Calculations on rhombohedral BaSrTl2I6 (space group #146) (+4.5% uniaxial strain along [0001]) with mBEEF yield an onset of the high-absorption region (α ≥ 10/μm) of 4.267 eV, a R(589 nm) of 10.72 %, a n(589 nm) of 1.973, an optical constant k at λ = 589 nm of 0.000, a n(193 nm) of 1.491 and an optical constant k at λ = 193 nm of 1.212.
Calculations on orthorhombic Rb2GeClBr3 (space group #71) with PBEsol yield a mean atomic volume of 34 Å^3/atom.
Calculations on rhombohedral LuZnPO (space group #166) (+2.4% uniaxial strain along [0001]) with MACE-MPA-0 (machine-learned potential) yield a mean atomic volume of 16 Å^3/atom.
With rev-vdW-DF2, we obtain for trigonal Sn3HfS3Se5 (space group #156) a mean atomic volume of 25 Å^3/atom.
Calculations on orthorhombic NaH6PO6 (space group #19) (at 7.5 GPa) with PBEsol yield a lowest optical phonon frequency at Γ (imaginary shown as negative) of 76.29 cm^-1, a mean electronic dielectric constant ε∞ of 2.502 and a long-wavelength index of refraction (isotropic average) of 1.582. Experimentally, NaH6PO6 (P212121) at ambient pressure has a refractive index of 1.4629 (at 589 nm).
With PET-OMat-S (machine-learned potential), we obtain for monoclinic Pt3AgCu4 (space group #10) (remark: without LO-TO splitting) a highest Γ-point phonon frequency of 243 cm^-1.
With PBEsol, we obtain for HgMgSeTe (space group P-4m2) a hole eff. mass (directional harmonic avg.) of 0.150 m_e.
With MACE-MPA-0 (machine-learned potential), we obtain for hexagonal TaW4ZrN6 (space group #187) a mean atomic volume of 10 Å^3/atom.
With MS-PBEl, we obtain for Ge3Pb3C4 (space group R3m) a density of states within about 0.2 eV of the Fermi energy of 0.305 states/eV per atom.
Calculations on orthorhombic Ni3Cu3Ga2 (space group #47) with PBEsol+DMFT yield a maximum PM-phase persistent d-shell moment of 0.051 Bohr magnetons, a largest instantaneous d-shell magnetic moment of 0.983 Bohr magnetons and a quasiparticle mass enhancement factor m*/mb of 1.224.
Calculations on PbB2Te4 (space group I422) with MACE-MPA-0 (machine-learned potential) (remark: without LO-TO splitting) yield a highest Γ-point phonon frequency of 585 cm^-1.
Calculations on rhombohedral C3H12GaN (space group #160) with HSE06+D3 yield a cell parameter a of 9.110 Å, a length of lattice vector c of 6.630 Å, a ρ_calc of 1.379 g cm⁻³, an average nearest-neighbor distance ⟨dNN⟩ of 1.225 Å, a distance from hydrogen to the closest atom in its first coordination shell of 1.090 Å and a distance from H to its farthest first-shell neighbor of 1.566 Å. Experimentally, it has a = 9.297, c = 6.665 Å (150 K, diffraction).
With WC, we obtain for trigonal CeAg3Sb2 (space group #164) a magnetic moment of 0.2 μB/atom.
With PBEsol, we obtain for monoclinic ordered Mg0.25Zn0.75Se (space group #12) (on the lattice of MgCd3Se4) a computed energy band gap of 0.7 eV.
With PBEsol, we obtain for monoclinic Sr2CuP2O8 (space group #12) an onset of the high-absorption region (α ≥ 10/μm) of 6.308 eV, a R(589 nm) of 11.54 %, a n(589 nm) of 1.937, an optical constant k at λ = 589 nm of 0.364, a n(193 nm) of 2.106 and an optical constant k at λ = 193 nm of 0.187.
With PET-OMat-S (machine-learned potential), we obtain for rhombohedral Zr2IrNi3 (space group #166) (remark: without LO-TO splitting) a highest Γ-point phonon frequency of 325 cm^-1.
With LDA (VWN), we obtain for hexagonal ZrOTe (space group #186) a density of states within about 0.2 eV of the Fermi energy of 0.289 states/eV per atom.
With PET-OMAD-S (machine-learned potential), we obtain for tetragonal Cs2Cd2PBi (space group #99) a mean atomic volume of 33 Å^3/atom.
With SevenNet-l3i5 (machine-learned potential), we obtain for cubic Ta4CoRh (space group #216) (remark: not the ground state) a lowest optical phonon frequency at Γ (imaginary shown as negative) of -105.9 cm^-1.
With r2SCAN+SOC, we obtain for HfZr3Mo2Si4 (space group Amm2) (+2% biaxial strain in the (001) plane, other dimensions held) a density of states within about 0.2 eV of the Fermi energy of 0.342 states/eV per atom.
With PBEsol, we obtain for rhombohedral VCrO2 (space group #166) (spins 120° spiral) an average nearest-neighbor distance ⟨dNN⟩ of 1.918 Å.
Calculations on Te2PtS6 (space group C2/m) (-0.75% uniaxial strain along [010]) with optPBE-vdW yield an energy difference ΔE with respect to the unstrained lattice of 0.429 meV atom⁻¹ and an axial stress under uniaxial loading (tensile positive) of -0.710 GPa.
With HSE06, we obtain for tetragonal GdAgOTe (space group #129) a G_Hill of 36.53 GPa, a Hill-averaged Young's modulus of 93.90 GPa, an elastic constant C11 of 140.4 GPa, an elastic constant C12 of 52.06 GPa, an elastic constant C13 of 45.30 GPa and an elastic constant C33 of 100.3 GPa.
Calculations on SrPbMo2O8 (space group I-4) with MACE-MPA-0 (machine-learned potential) yield a mean atomic volume of 16 Å^3/atom.
Calculations on Ru5Sn2Si (space group I4/mmm) with r2SCAN (remark: doubtful: it relaxed to a cell whose proportions differ from the given one's by over 8%) yield a density of states within about 0.4 eV of the Fermi energy of 0.649 states/eV per atom, a spin polarization near the Fermi level of 18.83 % and a largest atomic spin magnetic moment of 1.771 Bohr magnetons.
Calculations on tetragonal antimonyl bromide (space group #129) with HSE06+D3 yield a mean atomic volume of 20 Å^3/atom.
With HSE06, we obtain for M-type lutetium orthotantalate (+2% biaxial strain in the (100) plane) a computed energy band gap of 5.7 eV.
Calculations on monoclinic BaYBS4 (space group #12) with HSE06 yield a mean atomic volume of 23 Å^3/atom.
With HSE06+BSE, we obtain for monoclinic W2AlInS8 (space group #8) a median photon energy of the optical transitions of 2.796 eV.
Calculations on triclinic BaBiS3 (space group #2) with PBEsol yield a formation energy from the elements of -1.0 eV/atom.
Calculations on orthorhombic DyRu2BP (space group #63) with HISS yield a computed energy band gap of 0.0 eV.
Calculations on high-pressure clinoenstatite (magnesium metasilicate) (+2% biaxial strain in the (100) plane) with HSE06 (remark: doubtful) yield an onset of the high-absorption region (α ≥ 10/μm) of 7.908 eV.